Calculated properties

Cl6KSrTl (P312, trigonal) / r2SCAN+D4 / electron effective mass m*: 0.92 m_e
Ga2SSe2 (Imm2), +2% biaxial strain in the (001) plane / LDA / calculated direct gap Eg,dir: 1.125 eV
ordered Ge0.5Sn0.5O2 (Cmmm, orthorhombic) / r²SCAN / bulk elastic modulus: 230 GPa
ordered ZnSi0.5Ge0.5Se3 (R3, rhombohedral), +0.75% uniaxial strain along [0001] / HSE06+D3(BJ) / calculated direct gap Eg,dir: 1.139 eV / strain-induced change in total energy: 0.169 meV/atom / uniaxial stress σ (positive in tension): 0.314 GPa
Ag2AuCs4CuTe4 (Imm2, orthorhombic) / r²SCAN / ΔEf: -0.75 eV per atom
BaCa3Te4 (P4/mmm), at 2 GPa / HSE / calculated direct gap Eg,dir: 2.058 eV
AuI3Rb4 (Cmmm, orthorhombic), at 4 GPa / r2SCAN+D4 / average ε∞: 3.259 / long-wavelength index of refraction (isotropic average): 1.805
Al5CuW2 (P4/mmm, tetragonal) / GGA-PBEsol / density of states within about 0.2 eV of the Fermi energy: 0.121 states/eV per atom
InZnZr2 (P4/mmm, tetragonal) / SG4 / density of states within about 0.2 eV of the Fermi energy: 0.861 states/eV per atom / average electron speed at the Fermi level: 2.876 10⁵ m/s
Co7Mn (Fm-3m, cubic) / SevenNet-l3i5 (machine-learned potential) / lowest zone-center optical phonon frequency (negative if imaginary): 110.9 1/cm
Br2Cl4MoRb2 (I4/mmm, tetragonal) / AM05 / ΔEf: -1.29 eV per atom
Ba4Nb2O9 (P63/m) / r²SCAN / lowest zone-center optical phonon frequency (negative if imaginary): 40.57 1/cm / average ε∞: 3.756 / long-wavelength index of refraction (isotropic average): 1.938 / Δn (ne − no): -0.112
delafossite AgAlO2 (R-3m), -0.75% uniaxial strain along [1-100] / SOGGA11-X / calculated direct gap Eg,dir: 6.281 eV
AuPtRuV (Pmmm, orthorhombic) / r²SCAN (remark: doubtful) / unit cell dimension a: 3.813 Å / unit-cell parameter b: 3.869 Å / c-axis lattice parameter: 4.046 Å / density: 15.13 g cm⁻³ / average nearest-neighbour interatomic distance: 2.716 Å
Hf2MoPd (P4/mmm) / GGA-PBEsol (remark: without LO-TO splitting) / highest-frequency Γ mode without LO–TO splitting: 204 1/cm
GeIn3Sb3Sn2 (R3, rhombohedral) / LDA (remark: doubtful: it includes the strain energy of another functional's geometry) / ΔE_mix vs. P3m1 InSnSb and P3m1 InGeSb: 6.227 meV/atom
Au3CsK2 (P4/mmm, tetragonal) / GGA-PBEsol (remark: without LO-TO splitting) / highest-frequency Γ mode without LO–TO splitting: 144 1/cm
ordered Cd0.25Zn0.75WO4 (P2, monoclinic), +2% biaxial strain in the (100) plane, other dimensions held / GGA-PBEsol (remark: without LO-TO splitting) / highest-frequency Γ mode without LO–TO splitting: 863 1/cm
Zr4InB2Se (P-6m2) / SevenNet-0 (machine-learned potential) / lowest zone-center optical phonon frequency (negative if imaginary): 55.32 1/cm
BaCu3O5Sr (Amm2, orthorhombic), -3% biaxial strain in the (001) plane / MS1 / density of states within about 0.2 eV of the Fermi energy: 0.205 states/eV per atom
CrB-type strontium monosilicide / HSE / calculated energy gap: 0.00 eV
yttrium vanadate (YVO4) (P4/nbm, tetragonal) / r²SCAN / lowest zone-center optical phonon frequency (negative if imaginary): 142.4 1/cm / mean κ_lat (T = 300 K): 6.531 W/(m K) / κph(300 K) perpendicular to the c axis: 6.186 W/(m K) / κL,c(300 K): 7.221 W/(m K) / Tr(κL)/3 at 300 K with zero isotopic mass variance: 6.535 W/(m K); vs measured: YVO4 (I41/amd): thermal conductivity 9.5 W/(m K) (single crystal, along c, undoped, approximate literature average), thermal conductivity 8.9 W/(m K) (in the basal plane, 295 K, quasi-one-dimensional flash method), thermal conductivity 12.1 W/(m K) (along c, 295 K, quasi-one-dimensional flash method)
Au2MgTi (P63/mmc, hexagonal) / HSE (remark: doubtful: it includes the strain energy of another functional's geometry) / ΔEf: -0.36 eV per atom
stannite Cu2HgSiTe4 (I-42m, tetragonal), +3% biaxial strain in the (110) plane / HISS+SOC / calculated energy gap: 0.64 eV
B3NP2 (Imm2, orthorhombic), +3% uniaxial strain along [010], other dimensions held / GFN1-xTB (tight binding) / calculated direct gap Eg,dir: 2.311 eV
cadmium carbodiimide (CdCN2) (R-3m, rhombohedral) / HISS / calculated direct gap Eg,dir: 4.336 eV
Cs3RbAs4H4 (P1), at 2 GPa / DD-RSH-CAM+SOC / calculated energy gap: 1.73 eV
Au2CaIn (I4/mmm, tetragonal) / GGA-PBEsol / atomic volume: 20.6 Å3/atom
ordered In0.5Al0.5Sb (R3m, rhombohedral), +1.6% uniaxial strain along [11-20], other dimensions held / HSE (remark: without LO-TO splitting) / highest-frequency Γ mode without LO–TO splitting: 319 1/cm
LiSrCuF6 (P312), +0.75% uniaxial strain along [1-100] / HSE / unit cell dimension a: 5.174 Å / c-axis lattice parameter: 5.191 Å / density: 3.773 g cm⁻³ / average nearest-neighbour interatomic distance: 1.961 Å / shortest F–neighbor distance in the first coordination shell: 1.884 Å / distance from fluorine to the furthest atom in its first coordination sphere: 2.036 Å
GaIn3LuN5 (R3m, rhombohedral) / GGA-PBEsol (remark: without LO-TO splitting) / highest-frequency Γ mode without LO–TO splitting: 654 1/cm
Br6InRb2Sc (R-3, rhombohedral) / r²SCAN / ε(0): 12.9